With PBEsol+SOC, we obtain for Zn2VSe4 (space group I-4) a computed band gap Eg of 0.00 eV.
With r2SCAN, we obtain for Sr2Cu2AlGaN2 (space group P21/m) (superlattice with 2/2 periodicity) a density of states N(E) averaged over approximately EF ± 0.4 eV of 0.271 states/eV per atom.
With r2SCAN, we obtain for MgCu2SnSe2S2 (space group P2) (superlattice with 1/1 periodicity) a mass density of 4.607 g/cm³, a mean NN distance of 2.371 angstrom, a lattice parameter a of 5.560 angstrom, a cell parameter along the b axis of 5.653 angstrom, a lattice constant c of 5.644 angstrom and a lattice parameter β (conventional cell) of 90.69 °.
With r2SCAN, we obtain for CeSnO4 (space group R-3m) (2 + 2 superlattice) a B0 of 199 GPa.
Calculations on Ca2Pd2In (space group Immm) with r2SCAN yield a mass density of 5.870 g/cm³, a mean NN distance of 2.859 angstrom, a lattice parameter a of 4.470 angstrom, a cell parameter along the b axis of 5.862 angstrom, a lattice constant c of 8.806 angstrom and a Pd–neighbour distance averaged over the 3 closest atoms of 2.733 angstrom.
With SOGGA, we obtain for Na2SrSeS (space group P-3m1) (superlattice with 4/4 periodicity) a conduction-band effective mass of 0.24 m₀.
Calculations on Zr6PtPd (space group Pm-3) with HSE06 yield a computed band gap Eg of 0.00 eV.
Calculations on Y3PSbAs (space group P4/mmm) (superlattice with 1/1 periodicity) with PBEsol (remark: doubtful: the k-mesh, or the interpolation on it, may be too coarse) yield a density of states N(E) averaged over approximately EF ± 0.4 eV of 0.130 states/eV per atom.
With PET-OMat-S (machine-learned potential), we obtain for MnCoFe2 (space group P4/mmm) (superlattice with 1/1 periodicity) a VRH shear modulus G of 84.91 GPa, a Hill-averaged Young's modulus of 222.6 GPa, a VRH Poisson's ratio of 0.310, a polycrystalline longitudinal sound velocity of 6.106 km/s, a transverse elastic wave velocity in the polycrystal of 3.200 km/s and a Debye temperature from elastic wave velocities of 475.0 K.
With PET-OMAD-S (machine-learned potential), we obtain for SnSb (space group Pmma) (1 + 1 superlattice) a volume of 27.6 A^3/atom. Experimentally, SnSb (Fm-3m) has a volume of 28.79 Å³/atom (diffraction).
With rVV10, we obtain for Y2H2ClI3 (space group P3m1) a conduction-band effective mass of 0.97 m₀.
Calculations on WPtCu (space group P4/nmm) with MACE-MPA-0 (machine-learned potential) yield an E_f of -0.16 eV/atom.
Calculations on NdYGa4Sb2 (space group P4/mmm) (superlattice with 1/1 periodicity) with MS1 (remark: doubtful: the cells may be in different spin or electronic states, so their differences needn't come from the stated change) yield a net magnetization of 0.39 Bohr magnetons per atom.
With r2SCAN, we obtain for Al2SSe2 (space group I41md) a conduction-band effective mass of 0.41 m₀.
With r2SCAN, we obtain for BaSrCoGe (space group Pm) (superlattice with 1/1 periodicity) a Sr–neighbour distance averaged over the 6 closest atoms of 3.178 angstrom and a Ba–neighbour distance averaged over the 6 closest atoms of 3.282 angstrom.
With PBEsol, we obtain for ScWFe (space group Imma) a net magnetization of 0.14 Bohr magnetons per atom.